DFT (LDA) predicts that BaCo2AsPO8 in #146 (-1% (0001) biaxial strain) (remark: doubtful) has a density of states N(E) averaged over approximately EF ± 0.4 eV of 0.321 states/eV per atom and a spin polarization near the Fermi level of -99.07 %.

PET-OMat-S (machine-learned potential) gives α-nickel sulphide (+1.2% (0001) biaxial strain) (remark: without LO-TO splitting) a maximum zone-center phonon frequency (no LO-TO splitting) of 272 cm^-1. In experiments on unstrained NiS (R3m), the highest zone-centre phonon is 370 cm⁻¹ (Raman).

DFT (r2SCAN) gives LiY2Si2 in #127 a volume of 22 Å³/atom.

r2SCAN+rVV10 predicts that Rb4Pd3Ni3S8 in #5 (+2% (001) biaxial strain, out-of-plane dimension fixed) (remark: doubtful) has a harmonic average of the effective mass of holes over crystal directions of 2.623 m₀.